Computed values

[r²SCAN+rVV10] LiGdTe₂ (R3̄m): atomic volume = 28.9 Å3/atom
[r²SCAN+rVV10] TiSe2 (R-3m): atomic volume = 24.2 Å3/atom [experiment: TiSe2 (P-3m1): volume 21.80 Å³/atom (diffraction)]
[r²SCAN+rVV10] CsHg₂InCl₈ (P1̄): atomic volume = 29.0 Å3/atom
[DFT (r2SCAN)] Ti₆MoCo (I4/mmm): atomic volume = 16.0 Å3/atom